DFT results

Crystal & Symmetry & System & Method & Calculated band gap [eV] & experiment \\
\hline
Ni$_{3}$Cd$_{3}$Se$_{4}$ & Pm, monoclinic & at the lattice parameters of Ni$_{3}$Cd$_{3}$Te$_{4}$ & LDA & 0.00 & - \\
ordered Sn$_{0.5}$Ge$_{0.25}$Si$_{0.25}$S$_{2}$ & Cmm2, orthorhombic & - & PBE & 0.00 & - \\
PdCo$_{2}$Si$_{6}$ & P-3m1, trigonal & - & rev-vdW-DF2 & 0.00 & - \\
Y$_{4}$O$_{4}$SeTe & C2/m, monoclinic & - & optB88-vdW & 1.51 & - \\
ordered Si$_{3.5}$Ge$_{1.5}$C$_{2}$ & R3m, rhombohedral & - & LDA & 0.00 & - \\
CSi$_{11}$ & C222, orthorhombic & - & PBEsol & 0.00 & - \\
KLiZrN$_{2}$ & P-4m2, tetragonal & - & PBE & 1.96 & - \\
GeSi$_{4}$C & P3m1, trigonal & (0001) biaxial strain, ε = +2% & vdW-DF-cx & 0.00 & - \\
Mg$_{2}$AsI & P3m1, trigonal & -2.25% (10-10) biaxial strain, out-of-plane dimension fixed & r2SCAN0 & 3.39 & - \\
rhombohedral KNbO3 & R3m & - & GW (G0W0@PBE) & 3.77 & - \\
LaZrNO$_{2}$ & Pmma, orthorhombic & - & r2SCAN & 1.74 & LaZrNO2 (Pnma): band gap 2.8 eV \\
Co3Ge2 & P-6m2 & +1.5% uniaxial strain along [0001] & optB88-vdW & 0.00 & - \\
cubic Rb$_{2}$PtI$_{6}$ & - & - & WC & 0.35 & optical gap 1.33 eV (powder) \\
CsCl-type HfOs & - & (111) biaxial strain, ε = +1% & PW91 & 0.00 & - \\
GeSi$_{3}$C$_{3}$Sn & P3m1, trigonal & under 4 GPa & rev-vdW-DF2 & 0.00 & - \\
NaLaZr$_{2}$O$_{6}$ & Imm2, orthorhombic & ε_[010] = +1%, uniaxial & HSE06@PBE & 5.71 & - \\
ordered Ta$_{0.5}$Nb$_{0.5}$P & Pc, monoclinic & (001) biaxial strain, ε = +1% & vdW-DF-C09 & 0.00 & - \\
GaAl$_{2}$Sb$_{2}$As & Imm2, orthorhombic & - & r2SCAN & 0.82 & - \\
Sn5S3Se7 & P3m1 & -1.5% biaxial strain in the (0001) plane & HSE06@PBE & 1.18 & - \\
MoSn$_{2}$S$_{6}$ & R-3, rhombohedral & - & PBE+rVV10L & 0.00 & - \\
Cu$_{2}$O & Pn-3m, cubic & - & GW (G0W0@PBE) & 1.25 & band gap 2.0 eV (bulk) \\
YInN2 & P3m1 & - & PBEsol & 1.32 & - \\
BN & P-6m2, hexagonal & - & HSE06 & 5.70 & optical gap 6.04 eV (deep-UV cryogenic micro-photoluminescence of the exciton) \\
ordered In$_{0.75}$Al$_{0.25}$N & Cm, monoclinic & - & PBEsol & 0.36 & - \\
LiCaP & P-62m, hexagonal & - & GW (G0W0@PBE) & 2.55 & - \\
YAlO$_{3}$ & P3m1, trigonal & - & PBE+U & 2.85 & - \\
Ag$_{3}$CuAl$_{8}$ & C222, orthorhombic & - & PBE & 0.00 & - \\
trigonal Te & - & - & HSEsol & 0.58 & band gap 0.32 eV (298 K) \\
BaAg2SnS4 & I222 & +6.75% shear strain between [100] and [010] & GLLB-SC & 1.47 & unstrained BaAg2SnS4 (orthorhombic, I222): band gap 1.88 eV (single crystal) \\
CrMnTe2 & P4/mmm & - & HSE06 & 0.00 & - \\
InGaAlN3 & Cm & - & PBE & 1.16 & - \\
SnC$_{3}$O$_{8}$ & C2, monoclinic & - & PBEsol & 2.88 & - \\